Computed values

Crystal; Symmetry; System; experimental value; Functional; Remark; Formation energy from the elements [eV/atom]
orthorhombic Au2 Hf3 Ti3; Pmmm; superlattice with 1/1 periodicity; -; WC; doubtful: it includes the strain energy of another functional's geometry; -0.26
tetragonal Ag1 Au1 Br2 Cu1 I2; P4̄; superlattice with 2/2 periodicity; -; r2SCAN; -; -0.33
SrY2Se4; P2/m; -; -; r2SCAN; -; -2.26
rhombohedral Br1 H1 Se1 Zr1; R3m; -; -; r2SCAN+rVV10; doubtful: it includes the strain energy of another functional's geometry; -1.41
tetragonal Al1 Pt2; I4/mmm; -; Al1 Pt2 (Pmma): formation enthalpy -264 kJ/mol (quoted from the de Boer 1988 and Pretorius 1991 compilations); vdW-DF-cx; -; -0.81
monoclinic Al1 In1 N4 Sc2; Pm; -; -; RPA@r2SCAN; -; -1.24
orthorhombic Ge1 N1 Ti3; Cmcm; -; -; OFR2; doubtful: it includes the strain energy of another functional's geometry; -1.27
hexagonal In1 O3 Y1; P6₃/mmc; -; -; r2SCAN; -; -2.88
trigonal Cs2 I6 Mo1; P3̄m1; -; -; MS-PBEl; doubtful: it includes the strain energy of another functional's geometry; -0.84
monoclinic C2 Cr2 Mo1 Ta1; Pm; -; -; r2SCAN; -; -0.15
Pb2CdSnSe4; P2/m; -; -; r2SCAN; -; -0.59
MnP-type PdGe; Pnma; -; -; PET-OMat-S (machine-learned potential); -; -0.45
monoclinic Al1 Mg4 Y6 Zn1; P2/c; superlattice with 2/2 periodicity; -; r2SCAN; -; -0.23
monoclinic Mo1 Se8 W1 Zr2; Pm; superlattice with 2/2 periodicity; -; HSE06+D3(BJ); doubtful: it includes the strain energy of another functional's geometry; -0.90
triclinic Ba1 Sb4 Sr1; P1̄; superlattice with 2/2 periodicity; -; LDA; doubtful: it includes the strain energy of another functional's geometry; -0.77
orthorhombic Pd3 S1; Cmcm; -; -; PET-MAD-S 1.6 (machine-learned potential); -; -0.28